{"compound": "In2Ga2Se3Te", "space_group": "Pm", "system": "sheet, 1 layer", "method": "HSE06@PBE", "remark": "doubtful", "conduction band minimum below the vacuum level [eV]": 3.87}
{"compound": "Mg₂SnBr₆", "system": "ultrathin sheet", "method": "PBEsol+D3(BJ)", "conduction band minimum below the vacuum level [eV]": 3.56}
{"compound": "indium antimonide", "system": "thin film exposing the (110) face, about 11 Å thick, with P for the outermost Sb", "method": "DFT (LDA)", "conduction band minimum below the vacuum level [eV]": 4.60}
{"compound": "GaAl3N4", "space_group": "Cm", "system": "(010) surface, 6.3 Å film", "method": "DFT (LDA)", "conduction band minimum below the vacuum level [eV]": 3.55}
{"compound": "trigonal SnSi₂Ge₃ (112̄0) surface", "space_group": "P3m1", "system": "6.1 Å film, hydrogen-capped", "method": "revPBE", "conduction band minimum below the vacuum level [eV]": 2.94}
{"compound": "trigonal Al₂PAs (112̄0) surface", "space_group": "P3m1", "system": "15.7 Å film", "method": "DFT-PBEsol", "conduction band minimum below the vacuum level [eV]": 3.93}
{"compound": "monoclinic ScCu₂InO₄ (010) surface", "space_group": "C2/m", "system": "8.1 Å film", "method": "DFT (LDA)", "conduction band minimum below the vacuum level [eV]": 3.83}
{"compound": "HCdOCl", "space_group": "P63mc", "system": "(11-20) surface, 7.3 Å film", "method": "HSE06@PBE", "conduction band minimum below the vacuum level [eV]": 3.79}
{"compound": "Ga₂AlP₂Sb", "system": "thin film exposing the (112̄0) face, about 8 Å thick (on the ordered crystal's own axes), with As for the outermost Sb", "method": "RPBE", "conduction band minimum below the vacuum level [eV]": 4.06}
{"compound": "monoclinic gallium oxide (100) surface", "system": "6.0 Å film", "method": "DFT-PBEsol", "conduction band minimum below the vacuum level [eV]": 4.87, "experiment": "electron affinity = 4 eV (single crystal, (100) face, photoemission spectroscopy)"}
{"compound": "SnSiO4", "space_group": "I-4", "system": "(100) surface, 10.5 Å film", "method": "PBE+D3(BJ)", "conduction band minimum below the vacuum level [eV]": 5.52}
{"compound": "trigonal InGaP₂ (112̄0) surface", "space_group": "P3m1", "system": "8.0 Å film", "method": "DFT (LDA)", "conduction band minimum below the vacuum level [eV]": 3.92}
{"compound": "PbFCl-type SrFI", "system": "ultrathin sheet, 2 layers", "method": "r2SCAN+D4+SOC", "conduction band minimum below the vacuum level [eV]": 1.99}
{"compound": "SnBiSbTe₄", "system": "ultrathin sheet", "method": "DFT-PBE", "conduction band minimum below the vacuum level [eV]": 4.40}
{"compound": "GeSi2", "space_group": "P3m1", "system": "(11-20) surface, 5.9 Å film, hydrogen-capped", "method": "HSE06@PBE", "conduction band minimum below the vacuum level [eV]": 3.00}
{"compound": "monoclinic cobalt diarsenide (010) surface", "space_group": "P2₁/c", "system": "11.6 Å film", "method": "DFT-PBE", "conduction band minimum below the vacuum level [eV]": 4.79}